C8H8ClCuN2 (P-1): calculated and measured properties

### Volume
| source | value | notes |
|---|---|---|
| experiment | 11.36 Å³/atom | 295 K, diffraction |
| r2SCAN+rVV10 | 10.56 Å³/atom | calculated |